First-principles data

## LuFeIn3 (P4/mmm)
DFT (PBE) results
formation energy from the elements: -0.1 eV per atom

## Ta5MoN6 (P-31m)
SevenNet-l3i5 (machine-learned potential) results
remark: without LO-TO splitting
top zone-centre optical mode: 651 cm^-1

## CaMnB4C4 (P4/m)
MACE-MPA-0 (machine-learned potential) results
formation energy from the elements: 0.0 eV per atom

## W6PtAl (Pm-3)
revPBE results
near-Fermi-level density of states (DOS, window half-width ≈ 0.2 eV): 0.435 states/eV per atom

## SnGeTe2 (Pmc21)
DFT-LDA results
remark: doubtful
near-Fermi-level density of states (DOS, window half-width ≈ 0.2 eV): 0.029 states/eV per atom

## In4GaSb5 (Imm2), +1.2% uniaxial deformation along [001]
r2SCAN meta-GGA results
volume per atom: 34 A^3/atom

## Pb2Sn4SSe5 (Cm), -0.5% uniaxial deformation along [001]
MACE-MPA-0 (machine-learned potential) results
ΔE vs. the undeformed cell: 0.079 meV atom⁻¹
σ (uniaxial, tension positive): -0.182 GPa

## TaV2MoS6 (R3)
DFT-LDA results
magnetic moment: 0.0 μB per atom

## InAlAsSb (Pmm2), (001) biaxial strain, ε = +1%
DFT (PBEsol) results
remark: doubtful: the gap is so narrow that the bands may be crossed or inverted
calculated energy gap: 0.0 eV

## SnGeSi6 (P-42m)
r2SCAN meta-GGA results
formation energy from the elements: 0.1 eV per atom

## SnCdS2 (P4/mmm)
MS2 results
near-Fermi-level density of states (DOS, window half-width ≈ 0.2 eV): 0.171 states/eV per atom
mean Fermi velocity ⟨vF⟩: 6.625 10⁵ m/s

## B1 LiCl
GW (G0W0@LDA) results
calculated energy gap: 9.2 eV
lab value: band gap 9.4 eV (NaCl structure)

## CuCd2GaS4 (I-42m), (100) biaxial strain, ε = -3.6%
HSE06 hybrid DFT results
calculated energy gap: 1.8 eV

## CsLi3S2 (P-3m1)
WC results
calculated energy gap: 2.6 eV

## Hf2NbMoN4 (P3m1), (0001) biaxial strain, ε = +0.8%
DFT (PBE) results
unit cell dimension a: 3.030 Å
c: 11.48 Å
density ρ: 10.95 g/cc
mean nearest-neighbor separation: 2.255 Å
shortest Hf nearest-neighbour distance: 2.259 Å
maximum distance from Hf to its first-shell neighbors: 2.284 Å

## Mg3Al2N4 (C2/c), (100) biaxial strain, ε = +2%
DFT (PBE) results
directionally averaged hole effective mass (harmonic mean): 0.694 m_0
ΔE vs. the undeformed cell: 6.111 meV atom⁻¹
half-trace of the in-plane stress tensor (compression negative): 4.349 GPa

## Co5Pt2Cu (P3m1), +0.5% biaxial strain in the (0001) plane
DFT (PBE) results
near-Fermi-level density of states (DOS, window half-width ≈ 0.2 eV): 0.880 states/eV per atom
spin polarisation in the vicinity of the Fermi level: -62.18 %
highest spin moment of any atom: 1.871 μ_B

## Sr2FeOsO6 (P4/mmm), 33% unlike-species pairs, P4/mmm ordering
r2SCAN meta-GGA results
remark: doubtful
magnetic moment: 0.5 μB per atom

## rutile MoO2 (P42/mnm)
PW91 results
calculated energy gap: 0.0 eV

## Fe2Pt3Ni3 (Pmm2), (001) biaxial strain, ε = +0.8%
PET-OMat-S (machine-learned potential) results
volume per atom: 13 A^3/atom

## delta′-NbN (P63/mmc), +1% uniaxial deformation along [0001]
DFT (PBE) results
volume per atom: 11 A^3/atom
lab value: unstrained NbN (P63/mmc): volume 10.55 Å³/atom (diffraction)

## HfTiO4 (Pmn21), (001) biaxial strain, ε = +2.25%
DFT (PBEsol) results
maximum distance from Ti to its first-shell neighbors: 2.028 Å
out-of-plane strain normal to (001): -3.570 %

## SnO, free-standing 2D crystal, biaxially strained in plane by -1%
DFT-LDA results
conduction band minimum below the vacuum level: 3.3 eV

## Zn2SeTe (P2)
DFT (PBEsol) results
directionally averaged hole effective mass (harmonic mean): 0.115 m_0

## HfZr4O10 (I4/mmm), (001) biaxial strain, ε = -2.25%
DFT (PBEsol) results
conduction-band effective mass: 0.68 m_0

## CsTlCl3 (Fm-3m)
r2SCAN meta-GGA results
conduction-band effective mass: 0.32 m_0

## LaYGa2O6 (R32)
DFT (PBEsol) results
volume per atom: 11 A^3/atom

## Zn4Te3O (Cm)
HSE06@PBE results
calculated minimum direct band gap: 1.804 eV

## VNbO4 (P-4m2)
DFT (PBEsol) results
lowest zone-centre optic mode frequency (negative when imaginary): -150.5 cm^-1

## Sc2InAlO6 (R3)
DFT-LDA results
volume per atom: 11 A^3/atom

## Nb2CN (Fd-3m)
DFT (PBEsol) results
formation energy from the elements: -1.0 eV per atom

## WMoSe2Te2 (P3m1), -1.5% equibiaxial strain in (0001), other strain components zero
PBE+rVV10L results
remark: doubtful: the k-points may have missed a band edge, or a crossing of bands
conduction-band effective mass: 0.42 m_0